{"formula": "ordered Hf₀.₂₅Ti₀.₇₅Si", "sg": "Pm, no. 6", "case": "+1% isotropic strain within the (001) plane", "xc": "GGA-PBEsol", "DOS within ~0.2 eV of E_F [states/eV per atom]": 0.293, "energy difference ΔE with respect to the unstrained lattice [meV per atom]": 2.516, "average of the two in-plane principal stresses (tension taken as positive) [GPa]": 2.843}
{"formula": "Zr₂NSe", "sg": "R3̄m, no. 166", "xc": "GGA-PBEsol", "DOS within ~0.2 eV of E_F [states/eV per atom]": 0.433, "average Fermi velocity [10⁵ m/s]": 4.822}
{"formula": "RhCu", "sg": "P6₃/mmc, no. 194", "xc": "GGA-PBE", "DOS within ~0.2 eV of E_F [states/eV per atom]": 1.413, "average Fermi velocity [10⁵ m/s]": 2.832, "Drude plasma energy ħω_p averaged over directions [eV]": 5.987, "basal-plane Drude plasma energy ħω_p [eV]": 6.795, "intraband plasma energy for polarisation parallel to the c axis [eV]": 3.897, "orientation-averaged ρλ product [10⁻¹⁶ Ω m²]": 5.928}
{"formula": "TaTiSi2", "sg": "R-3m", "case": "-2% biaxial strain in the (0001) plane", "xc": "GGA-PBEsol", "DOS within ~0.2 eV of E_F [states/eV per atom]": 0.562, "average Fermi velocity [10⁵ m/s]": 4.206, "energy difference ΔE with respect to the unstrained lattice [meV per atom]": 3.782, "average of the two in-plane principal stresses (tension taken as positive) [GPa]": -2.159}
{"formula": "TiN", "xc": "r²SCAN", "DOS within ~0.2 eV of E_F [states/eV per atom]": 0.407, "average Fermi velocity [10⁵ m/s]": 7.350}
{"formula": "V₅C₂N₃", "sg": "R3̄m, no. 166", "case": "cell parameters taken from Nb₅C₂N₃", "xc": "GGA-PBE", "DOS within ~0.2 eV of E_F [states/eV per atom]": 1.024, "spin polarization P close to the Fermi level [%]": 50.44, "highest spin magnetic moment among all atomic sites [Bohr magnetons]": 1.319}
{"formula": "HfSi2C2Sn", "sg": "Imm2", "case": "on the lattice of GeSi2C2Sn", "xc": "r²SCAN", "DOS within ~0.2 eV of E_F [states/eV per atom]": 0.206}
{"formula": "Mn2CoPt", "sg": "P4/mmm", "case": "on the lattice of Mn2CoNi", "xc": "r²SCAN", "DOS within ~0.2 eV of E_F [states/eV per atom]": 0.361, "average Fermi velocity [10⁵ m/s]": 4.158, "spin polarization P close to the Fermi level [%]": 92.51, "highest spin magnetic moment among all atomic sites [Bohr magnetons]": 3.527}
{"formula": "RuNbO₄", "sg": "Cmmm, no. 65", "xc": "AM05", "DOS within ~0.2 eV of E_F [states/eV per atom]": 0.642, "spin polarization P close to the Fermi level [%]": -40.70, "highest spin magnetic moment among all atomic sites [Bohr magnetons]": 0.716}
{"formula": "ScCu₂", "sg": "I4/mmm, no. 139", "measured": "melting point 1263 K", "xc": "GGA-PBEsol", "DOS within ~0.2 eV of E_F [states/eV per atom]": 0.390, "average Fermi velocity [10⁵ m/s]": 5.000, "m.p. [K]": 1102}
{"formula": "Pt₃Hg", "sg": "Pm3̄m, no. 221", "case": "-0.8% isotropic strain within the (111) plane", "xc": "LDA", "DOS within ~0.2 eV of E_F [states/eV per atom]": 0.926, "average Fermi velocity [10⁵ m/s]": 4.086, "energy difference ΔE with respect to the unstrained lattice [meV per atom]": 1.544, "average of the two in-plane principal stresses (tension taken as positive) [GPa]": -2.421}
{"formula": "RuFe₅Pt₂", "sg": "Cmmm, no. 65", "case": "applied [100]–[010] shear of +2.25%", "xc": "r²SCAN", "DOS within ~0.2 eV of E_F [states/eV per atom]": 0.935, "spin polarization P close to the Fermi level [%]": -46.73, "highest spin magnetic moment among all atomic sites [Bohr magnetons]": 3.099}